Calculated properties

When HfV3P2 (I4mm) (+1.5% biaxial strain in the (110) plane) is calculated with HISS, the atomic volume is 14.0 Å3/atom. We ran PBEsol on CdBi2PbO6 (R3, No. 146) and found that its atomic volume is 15.1 Å3/atom. We ran PBEsol on YAgSn2S4 (P2/m) (+2% uniaxial strain along [001]) and found that its atomic volume is 22.3 Å3/atom. We ran Stillinger-Weber (force field) on Cd2SSe (R3m, No. 160) (+3% (0001) biaxial strain) and found that its atomic volume is 27.4 Å3/atom. We ran r²SCAN on Sr4AsBiO (I4mm, No. 107) and found that its atomic volume is 29.9 Å3/atom. We ran r²SCAN on Cs3TaO2S2 (Imm2) (at 1 GPa) and found that its atomic volume is 32.1 Å3/atom. We ran HSE06 on L10 PtCd and found that its atomic volume is 17.1 Å3/atom. When PbNbNO2 (I4cm, No. 108) is calculated with TM, the atomic volume is 13.7 Å3/atom. We ran SCAN+rVV10 on Mg4SeTe3 (R3m, No. 160) and found that its atomic volume is 31.4 Å3/atom. When GaAlBN3 (Imm2) is calculated with HSEsol, the atomic volume is 8.9 Å3/atom. We ran r²SCAN on Sc3In3ZrSe8 (R-3m, No. 166) and found that its atomic volume is 26.7 Å3/atom. When Al3PAsSb (Cm, No. 8) is calculated with optPBE-vdW, the atomic volume is 24.8 Å3/atom. We ran GFN1-xTB (tight binding) on Pb2SeTe (Pmm2, No. 25) (ε_[010] = +1.6%, uniaxial) and found that its atomic volume is 29.3 Å3/atom. We ran r²SCAN on Rb2Sn2PSb (P3m1, No. 156) and found that its atomic volume is 35.3 Å3/atom. We ran r2SCAN+rVV10 on KHg2InSe4 (I222, No. 23) and found that its atomic volume is 30.0 Å3/atom. When MgZn4Se3Te2 (R3m) (-2% biaxial strain in the (0001) plane) is calculated with HSE06, the atomic volume is 25.5 Å3/atom. We ran r²SCAN on BeHg3S2Se2 (Fmm2, No. 42) and found that its atomic volume is 24.1 Å3/atom. When RbAg3Te2 (C2/m) is measured, the volume is 28.47 Å³/atom (diffraction). When RbAg3Te2 (P-3m1) is calculated with MACE-MPA-0 (machine-learned potential) (remark: doubtful: it relaxed to a cell whose proportions differ from the given one's by over 8%), the atomic volume is 38.3 Å3/atom. When SnSi3Ge4 (Pm, No. 6) is calculated with r²SCAN, the atomic volume is 23.1 Å3/atom. We ran MS-B86bl on LiLa2AuO2Te2 (P-4m2, No. 115) (-0.75% (001) biaxial strain) and found that its atomic volume is 21.5 Å3/atom. When Y2InSn (Amm2, No. 38) is calculated with MS1, the atomic volume is 27.7 Å3/atom. When NiAgIn4 (P4/mmm, No. 123) is calculated with HISS, the atomic volume is 21.5 Å3/atom. We ran r2SCAN+D3(BJ)-ATM on In2GaAl3P6 (P31m, No. 157) and found that its atomic volume is 21.9 Å3/atom. When Mg2HgZnTe4 (Pmm2) (-0.8% biaxial strain in the (100) plane) is calculated with r2SCAN+D3(BJ), the atomic volume is 31.9 Å3/atom. When Mn2Mo (Fmmm, No. 69) is calculated with r²SCAN (remark: doubtful), the atomic volume is 14.5 Å3/atom. When Ga2TeSe (R3m, No. 160) (+3% (0001) biaxial strain) is calculated with r2SCAN+D3(BJ), the atomic volume is 28.5 Å3/atom. When unstrained ZrS (P4/nmm) is measured, the volume is 19.88 Å³/atom (diffraction). When ZrS (zirconium monosulfide) (P4/nmm, No. 129) (-0.8% (110) biaxial strain) is calculated with rev-vdW-DF2, the atomic volume is 17.6 Å3/atom. When Ba2TlSbO6 (I4/m, No. 87) is calculated with HSE12s+SOC, the atomic volume is 14.5 Å3/atom. We ran HSE06 on Al4Sn (I4/m, No. 87) and found that its atomic volume is 18.6 Å3/atom. We ran SevenNet-l3i5 (machine-learned potential) on MgZn2Sc2O6 (R3m, No. 160) and found that its atomic volume is 12.6 Å3/atom. We ran PBEsol on In3GaAl2N6 (P3m1, No. 156) (+1.2% (0001) biaxial strain) and found that its atomic volume is 13.3 Å3/atom. Measurements on SrZnO2 (Pnma) at ambient pressure find a volume of 13.90 Å³/atom (diffraction). We ran B3LYP on SrZnO2 (strontium zincate) (Pnma, No. 62) (8 GPa) and found that its atomic volume is 13.2 Å3/atom.